DFT results

GaAl4P5 (R3m), (11-20) surface, 3.9 Å film; PBE+D4 (remark: doubtful: it includes the strain energy of another functional's geometry); E_surf: 0.96 J/m²
(11-20) AlB2P2As surface (P3m1), 8.3 Å thick; GGA-PBEsol; E_surf: 0.79 J/m²
Cd5SeTe4 (R3m), Sb_Te center (site 1 of 4), Sb doping level: 25%; GGA-PBEsol (remark: doubtful); M_tot per cell: 0.130 μ_B; maximum local spin moment: 0.040 μ_B
(101) tetragonal thallium monoselenide surface, 8.1 Å thick; PBE0@PBE; IP: 5.83 eV
(100) LaPd2Si2 surface (I4/mmm), 4.3 Å thick; GGA-PBE; density of states within about 0.2 eV of the Fermi energy: 0.768 states/eV per atom
Y2Sc2InN5 (I4/mmm); LDA (remark: doubtful: it includes the strain energy of another functional's geometry); heat of formation: -1.76 eV per atom
HfPt2SSe5 (Cm); PBE+D3(BJ); mean layer spacing: 5.630 Å
(001) C49 hafnium digermanide surface, 7.4 Å thick; LDA; E_surf: 1.46 J/m²
TaNb2C3 (Immm), (001) surface, 19.0 Å film; WC (remark: doubtful: it includes the strain energy of another functional's geometry); E_surf: 3.27 J/m²
(11-20) Hg2SeTe surface (P3m1), 11.2 Å thick; GGA-PBE; electron affinity χ: 4.53 eV
(100) Mg4ZnO5 surface (C2/m), 4.3 Å thick; r²SCAN; electron affinity χ: 3.67 eV
ZrTi3O8 (C222), V_Ti^{×} center (site 1 of 2), simulation box of 36 atoms; optB88-vdW; M_tot per cell: 0.000 μ_B; maximum local spin moment: 0.627 μ_B
Hf3ZrO8 (Pmm2), Zr_Hf^{×} center (site 1 of 2), simulation box of 24 atoms; HSE06@PBE; theoretical largest eigenvalue gap in the neighborhood of the Fermi level: 6.325 eV; theoretical gap between the highest occupied and lowest unoccupied levels: 6.325 eV
ScInN2 (P4/mmm), (110) surface, 9.1 Å film; GGA-PBEsol; average distance from each atom to its closest neighbor: 2.213 Å; film thickness (nucleus to nucleus): 6.932 Å; shortest interatomic distance d_min: 2.143 Å
CrTaO4 (Pmn21), (100) surface, 9.1 Å film; r²SCAN+rVV10; electron affinity χ: 4.52 eV
γ-GaSe (R3m); r²SCAN+D3(BJ); atomic volume: 24.5 Å3/atom [experimental value: GaSe (P63/mmc): volume = 24.24 Å³/atom (diffraction)]